{"compound": "ScAg5", "space_group": "P-62m", "method": "SOGGA11", "ΔHf [eV per atom]": -0.12}
{"compound": "FeRuRhGe", "space_group": "F-43m", "method": "vdW-DF2", "total magnetic moment per atom [μB/atom]": 1.08}
{"compound": "LuY2Cu", "space_group": "P4/mmm", "method": "r2SCAN", "ΔHf [eV per atom]": -0.06}
{"compound": "AlB2N3", "space_group": "Imm2", "system": "P = 20 GPa", "method": "LDA", "calculated lowest direct band-gap energy E_dir [eV]": 3.201}
{"compound": "CsRbNaAlH6", "space_group": "F-43m", "system": "biaxial ε∥ = +1%, (001) plane", "method": "r2SCAN", "lowest optical phonon frequency at Γ (imaginary shown as negative) [cm-1]": 83.73, "average high-frequency dielectric constant": 3.270, "n_avg (long-wavelength limit, mean over directions)": 1.808, "Δn (ne − no)": -0.005}
{"compound": "Sc2Ni2Si", "space_group": "Immm", "system": "-2.25% biaxial strain in (001), no Poisson relaxation", "method": "SevenNet-l3i5 (machine-learned potential)", "strain-induced change in total energy [meV atom⁻¹]": 18.46, "average in-plane stress (tensile positive) [GPa]": -8.902}
{"compound": "HgTe", "space_group": "F-43m", "system": "P = 2 GPa", "method": "WC", "volume per atom [A^3/atom]": 33.4, "lab value": "HgTe (F-43m) at ambient pressure: volume 33.50 Å³/atom (diffraction)"}
{"compound": "ordered Mg0.25Hg0.25Zn0.5S", "space_group": "R3m", "system": "+2.4% biaxial strain in (0001), no Poisson relaxation", "method": "HSE06", "calculated VBM–CBM gap [eV]": 1.86}
{"compound": "CaSc2O4", "space_group": "Fd-3m", "method": "MS1", "volume per atom [A^3/atom]": 13.7, "lab value": "CaSc2O4 (Pnma): volume 12.20 Å³/atom (diffraction)"}
{"compound": "GaAl3PAs3", "space_group": "P3m1", "method": "PBEsol", "remark": "doubtful", "total (electronic + ionic) dielectric constant": 12.1}
{"compound": "ordered Mg0.2Cd0.8Te0.2S0.8", "space_group": "Imm2", "method": "PET-OMat-S (machine-learned potential)", "K0 [GPa]": 49}
{"compound": "In3AlAs4", "space_group": "P3m1", "system": "+0.75% biaxial strain in the (0001) plane", "method": "PBEsol", "remark": "without LO-TO splitting", "maximum zone-center phonon frequency (no LO-TO splitting) [cm-1]": 342}
{"compound": "ordered Sn0.25Ge1.75C", "space_group": "C2", "method": "HSE06", "remark": "doubtful: the cell and its end members may not have kept one structure", "formation energy referenced to the I-4m2 phases of Ge2C and Sn2C [meV atom⁻¹]": 50.10}
{"compound": "rhombohedral BaTiO3", "method": "PBEsol", "arithmetic mean of the Voigt and Reuss shear moduli [GPa]": 60.01, "Young's modulus (Voigt–Reuss–Hill average) [GPa]": 155.1, "stiffness matrix element C11 [GPa]": 268.0, "stiffness matrix element C12 [GPa]": 80.07, "stiffness matrix element C13 [GPa]": 43.82, "lab value": "BaTiO3 (P4mm): Young's modulus 110 GPa (ceramic, poled); BaTiO3 (tetragonal, P4mm): shear modulus 67 GPa (polycrystal, 293 K, isotropic average from single-crystal data)"}
{"compound": "ordered Zr0.5Hf0.5V2", "space_group": "F-43m", "system": "at the lattice parameters of ZrV4W", "method": "HSE06", "lowest optical phonon frequency at Γ (imaginary shown as negative) [cm-1]": 97.28}
{"compound": "Zr2N", "space_group": "I41/amd", "system": "biaxial ε∥ = +1.5%, (001) plane", "method": "HSE06", "remark": "without LO-TO splitting", "maximum zone-center phonon frequency (no LO-TO splitting) [cm-1]": 546}